1. ZnAu3Ba8 (#166): r2SCAN+rVV10 shear modulus 5.2 GPa, elastic modulus 13.6 GPa, lateral contraction ratio ν 0.31, density ρ 5.03 g/cm^3, bulk modulus (K) 11.2 GPa, universal anisotropy index A^U 0.37
2. C16H6F10N2 (P-1): r2SCAN+rVV10 shear modulus 6.1 GPa, elastic modulus 16.0 GPa, lateral contraction ratio ν 0.32, density ρ 1.96 g/cm^3, bulk modulus (K) 13.4 GPa, universal anisotropy index A^U 2.6
3. Sb8Te9 (#166): r2SCAN+rVV10 shear modulus 21.0 GPa, elastic modulus 51.9 GPa, lateral contraction ratio ν 0.24, density ρ 6.37 g/cm^3, bulk modulus (K) 30.2 GPa, universal anisotropy index A^U 2.0
4. Cr8MoTa3 (#156): r2SCAN meta-GGA shear modulus 81.6 GPa, elastic modulus 222 GPa, lateral contraction ratio ν 0.36, density ρ 10.8 g/cm^3, bulk modulus (K) 262 GPa, universal anisotropy index A^U 0.05
5. IrMg2Si (#194): r2SCAN meta-GGA shear modulus 77.1 GPa, elastic modulus 190 GPa, lateral contraction ratio ν 0.23, density ρ 6.72 g/cm^3, bulk modulus (K) 108 GPa, universal anisotropy index A^U 0.32
6. CsLaNb2O7 (P4/mmm): r2SCAN meta-GGA shear modulus 46.3 GPa, elastic modulus 117 GPa, lateral contraction ratio ν 0.26, density ρ 5.47 g/cm^3, bulk modulus (K) 76.7 GPa, universal anisotropy index A^U 2.0
7. ZnSr2GeSi2 (#194): r2SCAN meta-GGA shear modulus 30.7 GPa, elastic modulus 77.4 GPa, lateral contraction ratio ν 0.26, density ρ 4.30 g/cm^3, bulk modulus (K) 53.0 GPa, universal anisotropy index A^U 0.57
8. VPt6Ag (P4/mmm): r2SCAN meta-GGA shear modulus 83.2 GPa, elastic modulus 224 GPa, lateral contraction ratio ν 0.34, density ρ 18.2 g/cm^3, bulk modulus (K) 237 GPa, universal anisotropy index A^U 0.27
9. In3Ir2Sr2 (#12): r2SCAN meta-GGA shear modulus 33.3 GPa, elastic modulus 86.4 GPa, lateral contraction ratio ν 0.30, density ρ 8.84 g/cm^3, bulk modulus (K) 66.9 GPa, universal anisotropy index A^U 1.3
10. NiCu2Ge (#139): r2SCAN meta-GGA shear modulus 49.1 GPa, elastic modulus 134 GPa, lateral contraction ratio ν 0.37, density ρ 9.06 g/cm^3, bulk modulus (K) 166 GPa, universal anisotropy index A^U 2.5
11. Mn3SiS2F6 (C2): r2SCAN+U shear modulus 21.3 GPa, elastic modulus 57.5 GPa, lateral contraction ratio ν 0.35, density ρ 3.61 g/cm^3, bulk modulus (K) 62.6 GPa, universal anisotropy index A^U 2.4
12. pyrite-type GeN2: r2SCAN meta-GGA shear modulus 250 GPa, elastic modulus 574 GPa, lateral contraction ratio ν 0.15, density ρ 6.53 g/cm^3, bulk modulus (K) 274 GPa, universal anisotropy index A^U 0.10 [expt.: bulk modulus 284 GPa]
13. Ca2Mn3O8 (C2/m): r2SCAN+U shear modulus 64.9 GPa, elastic modulus 169 GPa, lateral contraction ratio ν 0.30, density ρ 4.13 g/cm^3, bulk modulus (K) 143 GPa, universal anisotropy index A^U 0.68 [expt.: bulk modulus 136.8 GPa (monoclinic layered, 290 K, high-pressure neutron powder diffraction)]
14. MoVSi (#189): r2SCAN meta-GGA shear modulus 109 GPa, elastic modulus 283 GPa, lateral contraction ratio ν 0.29, density ρ 7.08 g/cm^3, bulk modulus (K) 230 GPa, universal anisotropy index A^U 0.14
15. Al4Zn3MgCa2 (#115): r2SCAN meta-GGA shear modulus 33.3 GPa, elastic modulus 84.2 GPa, lateral contraction ratio ν 0.26, density ρ 3.37 g/cm^3, bulk modulus (K) 59.6 GPa, universal anisotropy index A^U 0.99
16. ZnMg2Te3 (#9): r2SCAN+rVV10 shear modulus 16.0 GPa, elastic modulus 42.6 GPa, lateral contraction ratio ν 0.33, density ρ 4.35 g/cm^3, bulk modulus (K) 42.5 GPa, universal anisotropy index A^U 0.86